Volume, by material and method

RbVBr3 (P63/mmc). In the lab it is 29.85 Å³/atom (diffraction). Calculations give 29.58 Å³/atom with r2SCAN+U+rVV10, 31.36 Å³/atom with PBE, 29.44 Å³/atom with PBEsol, 29.17 Å³/atom with r2SCAN+rVV10 and 31.04 Å³/atom with r2SCAN.

C7NH3S (P1). In the lab it is 10.49 Å³/atom (diffraction). Calculations give 10.81 Å³/atom with PET-OMat-S+D3(BJ) (machine-learned potential).

K2Mn(SeO3)2 (R-3m). In the lab it is 15.45 Å³/atom (diffraction). Calculations give 15.45 Å³/atom with r2SCAN+U, 16.14 Å³/atom with PBE, 16.31 Å³/atom with PBE+U and 15.39 Å³/atom with r2SCAN.

Tm2Zn17 (R-3m). In the lab it is 15.91 Å³/atom (diffraction). Calculations give 15.23 Å³/atom with r2SCAN.

SrBiO2Br (Cmcm). Measurements give 20.88 Å³/atom (diffraction). Calculations give 21.27 Å³/atom with r2SCAN, 20.42 Å³/atom with HSEsol, 22.1 Å³/atom with PBE, 20.64 Å³/atom with PBEsol and 21.41 Å³/atom with HSE06.

Li2Pd (P6/mmm). Experiment gives 14.09 Å³/atom (diffraction) and 14.02 Å³/atom (diffraction). Calculations give 14.12 Å³/atom with PBE, 13.64 Å³/atom with PET-MAD-S 1.6 (machine-learned potential), 13.82 Å³/atom with r2SCAN, 13.65 Å³/atom with r2SCAN+rVV10 and 13.52 Å³/atom with PBEsol.

Na3CdSbSe4 (P21/c). In the lab it is 26.24 Å³/atom (293 K, diffraction). Calculations give 25.63 Å³/atom with r2SCAN+rVV10.

K2VO(P2O7) (P4bm). Experiment gives 14.28 Å³/atom (diffraction). Calculations give 14.3 Å³/atom with r2SCAN+U and 14.28 Å³/atom with r2SCAN.